Simulation summary

Q: What does PBEsol give for Ca3 O2 Se1 (P$\bar{3}$m1)?
A: The Θ$_{D}$ (elastic) is 483.2 K.

Q: What does PBE+D3(BJ) give for Al1 Ga1 In2 O6 (P$\bar{6}$m2)?
A: The Θ$_{D}$ (elastic) is 523.0 K.

Experiment gives Ni (Fm-3m) a Debye temperature of 450 K (fcc).
Task: estimate the r²SCAN result for nickel (Fm$\bar{3}$m).
Answer: Θ$_{D}$ (elastic) 515.5 K

Task: estimate the r²SCAN result for InGa3N4 (P3m1).
Answer: Θ$_{D}$ (elastic) 541.9 K

Q: What does MACE-MPA-0 (machine-learned potential) give for Sn2ZrTiO6 (R3m)?
A: The Θ$_{D}$ (elastic) is 265.6 K.

Experimentally, Fe (Im-3m) has a Debye temperature of 470 K (compiled low-temperature limit).
Q: What does LDA give for alpha-iron?
A: The Θ$_{D}$ (elastic) is 555.2 K.

Q: What does MACE-MPA-0 (machine-learned potential) give for Ge1 N8 Si2 Sn3 (Pm)?
A: The Θ$_{D}$ (elastic) is 429.2 K.

Task: estimate the SevenNet-l3i5 (machine-learned potential) result for Bi1 Mg2 (I4/mmm).
Answer: Θ$_{D}$ (elastic) 144.8 K

Q: What does SevenNet-0 (machine-learned potential) give for InGa5As3Sb3 (Cm)?
A: The Θ$_{D}$ (elastic) is 204.9 K.

Task: estimate the MACE-MPA-0 (machine-learned potential) result for Ge1 Si5 Sn2 (Cmm2).
Answer: Θ$_{D}$ (elastic) 322.0 K

Task: estimate the GFN1-xTB (tight binding) result for Ge7 Si1 (Pmn2$_{1}$).
Answer: Θ$_{D}$ (elastic) 304.0 K

Task: estimate the MACE-MPA-0 (machine-learned potential) result for Al2 In3 P5 (Imm2).
Answer: Θ$_{D}$ (elastic) 356.8 K

Q: What does PBEsol give for Ga2 In1 N3 (P3m1)?
A: The Θ$_{D}$ (elastic) is 499.0 K.

Q: What does PBE give for Pb2SiGe3 (Cm)?
A: The Θ$_{D}$ (elastic) is 216.7 K.

Task: estimate the PBEsol result for Hf1 O3 S1 Zr1 (Pmm2) (same cell size and shape as HfZrO$_{3}$Se).
Answer: Θ$_{D}$ (elastic) 269.6 K

Task: estimate the PBEsol result for BeZn2S2Se (P3m1).
Answer: Θ$_{D}$ (elastic) 371.8 K